hybrid DFT (HSE06) predicts that the (101) surface of Pb2SeTe (I41/amd) (11.2 Å film) has a computed band-gap energy of 1.26 eV. In experiments on bulk PbSe0.5Te0.5 (alloy, Fm-3m), the band gap is 0.3 eV (300 K, optical gap). PBEsol+SOC predicts that the (11-20) surface of rhombohedral YCo2Zn (R3m) (4.0-Å-thick slab) has a computed band-gap energy of 0.00 eV. GAM predicts that trigonal MnFe4Co (P3m1) has a computed band-gap energy of 0.00 eV. hybrid DFT (HSE06) predicts that the (100) surface of tetragonal Ta2WB2 (P4/mbm) (18.2-Å-thick slab) has a computed band-gap energy of 0.00 eV. hybrid DFT (HSE06) predicts that the (010) surface of monoclinic CdSnAsSb (Cc) (17.9-Å-thick slab) has a computed band-gap energy of 0.84 eV. vdW-DF-cx gives Pb7GaSn (P312) a computed band-gap energy of 0.00 eV. DFT (PBEsol) predicts that the (101) surface of tetragonal La3Cu4P4O2 (I4/mmm) (7.9-Å-thick slab) has a computed band-gap energy of 0.00 eV. hybrid DFT (HSE06) predicts that the (100) surface of tetragonal ZrRhAu (I4mm) (8.5-Å-thick slab) has a computed band-gap energy of 0.00 eV. HSE12s predicts that orthorhombic cesium lead iodide dibromide (Pmn21) has a computed band-gap energy of 3.53 eV. HSE12 gives the (110) surface of CaV2O6 (C2/c) (14.0 Å film) a computed band-gap energy of 5.11 eV. hybrid DFT (HSE06) gives monoclinic SrRhO4 (C2/c) a computed band-gap energy of 1.22 eV. hybrid DFT (HSE06) gives the (100) surface of orthorhombic La2AgCu (Pmn21) (9.4-Å-thick slab) a computed band-gap energy of 0.00 eV.